Simulation summary

Crystal	Symmetry	System	Method	Remark	Result	measured
monoclinic ordered SrZr0.5Ti0.5O3	C2/m	ε_biax = +1.6% in the (001) plane	DFT-HSE06	-	calculated E_g 4.1 eV	-
monoclinic ordered In0.75Al0.25Sb0.5As0.5	C2	-	SevenNet-0 (machine-learned potential)	-	incompressibility 45 GPa	-
tetragonal Zn3CoN	P4/mmm	-1% uniaxial strain parallel to [001]	PBEsol+DMFT	-	maximum dynamically screened moment of a d shell in the paramagnetic state 0.373 Bohr magnetons; largest unscreened (instantaneous) d-shell local moment 1.450 Bohr magnetons; quasiparticle mass enhancement 1.539	-
orthorhombic WAlS4	Cmmm	-	HISS	-	near-Fermi-level density of states (DOS, window half-width ≈ 0.4 eV) 0.372 states/eV per atom	-
cubic MgTiAuZn	F-43m	-	MS2	-	ΔE_f -0.3 eV per atom	-
cubic ordered Rb0.5K0.5Cl	Fm-3m	-	TPSS	-	electron effective mass 0.40 m0	-
monoclinic V4CN	C2/m	-	DFT-r2SCAN	-	resistivity ρ at 300 K 20 μΩ·cm	-
tetragonal Si7C	I-42m	-	DFT-r2SCAN	-	cell volume per atom 17 Å3/atom	-
cubic TaAlAg4	F-43m	-	r²SCAN+rVV10	-	cell volume per atom 17 Å3/atom	-
Mg3CdSSeTe2	Cm	at 1 GPa	r²SCAN+D3(BJ)	-	average high-frequency dielectric constant 5.043; polarization-averaged long-wavelength refractive index 2.246	-
orthorhombic ordered Ba0.5Sr0.5Sn0.5Ge0.5	Amm2	-	LDA (VWN)	-	near-Fermi-level density of states (DOS, window half-width ≈ 0.2 eV) 0.379 states/eV per atom; average v_F 4.008 10⁵ m/s	-
rhombohedral aluminum carbide	-	-1.2% uniaxial strain parallel to [11-20]	DFT-PBEsol	-	cell volume per atom 11 Å3/atom	unstrained Al4C3 (R-3m): volume = 11.42 Å³/atom (diffraction)
YAgSSe	R-3m	-	MACE-MPA-0 (machine-learned potential)	-	incompressibility 57 GPa	-
monoclinic ordered BaSi0.5Ge0.5O3	P21	-	DFT-r2SCAN	without LO-TO splitting	top zone-centre optical mode 1000 1/cm	-
Cs2Na2OAt2	I4/mmm	-	SG4	-	single-crystal elastic constant C33 11.57 GPa; single-crystal elastic constant C44 1.76 GPa; Poisson's ratio (Hill) 0.288	-
Sc2RuIr	P4/mmm	-	PBEsol+DMFT	-	maximum dynamically screened moment of a d shell in the paramagnetic state 0.033 Bohr magnetons; largest unscreened (instantaneous) d-shell local moment 1.420 Bohr magnetons; quasiparticle mass enhancement 1.040	-
triclinic MgGa2O3Se	P1	-	MS-PBEl	-	cell volume per atom 16 Å3/atom	-
hexagonal GaBr2I	P63/mmc	-	DFT-r2SCAN	-	cell volume per atom 41 Å3/atom	-
tetragonal ScYInGa	P4mm	-	DFT-PBEsol	-	incompressibility 72 GPa	-
orthorhombic indium vanadate	-	-0.8% uniaxial strain parallel to [100]	DFT-r2SCAN	-	static ε_r 9	-
cubic NbCoPb	F-43m	-	DFT-HSE06	-	calculated E_g 1.3 eV	-
Mg2ZrN2	P-3m1	-	DFT-r2SCAN	-	lattice parameter along the a axis 3.197 Å; c-axis lattice parameter 7.730 Å; crystal density 4.074 g/cc; average nearest-neighbour interatomic distance 2.238 Å	-
rhombohedral ordered Sn0.4Si0.2Ge0.4	R3m	P = 6 GPa	DFT-r2SCAN	-	near-Fermi-level density of states (DOS, window half-width ≈ 0.2 eV) 0.101 states/eV per atom	-
monoclinic ordered Sr2SeBr0.5Cl1.5	Cm	-	PET-OMAD-S+D3(BJ) (machine-learned potential)	doubtful: it relaxed to a cell whose proportions differ from the given one's by over 8%	cell volume per atom 28 Å3/atom	-
tetragonal AgCuZnSnTe4	I-4	constrained to the AgCuZnGeTe4 lattice	DFT-HSE06	-	calculated E_g 0.5 eV	-
RbPbSbBr4Cl2	C2	-	DFT-r2SCAN	doubtful	hole eff. mass (directional harmonic avg.) 3.112 m0	-
tetragonal LuAsTe	P4/nmm	-	BEEF-vdW	-	cell volume per atom 25 Å3/atom	-
PrHI2	P63/mmc	-	SCAN+rVV10	-	maximum atom-resolved spin moment 1.988 Bohr magnetons	-
orthorhombic TaTiGe2Si2	Amm2	-	DFT-PBEsol	-	resistivity ρ at 300 K 21 μΩ·cm	-
rhombohedral ordered Ba0.5Sr0.5F	R-3m	-	r²SCAN-L	-	near-Fermi-level density of states (DOS, window half-width ≈ 0.2 eV) 0.269 states/eV per atom; average v_F 2.602 10⁵ m/s	-
orthorhombic InS (indium monosulfide)	Pnnm	ε_biax = -3.6% in the (100) plane	DFT-PBEsol	-	calculated E_g 1.3 eV	unstrained InS (Pnnm): band gap = 1.9 eV (single crystal, 300 K, optical measurements)
PbZn2SeTe2	P3m1	-	optB86b-vdW	-	calculated E_g 0.0 eV	-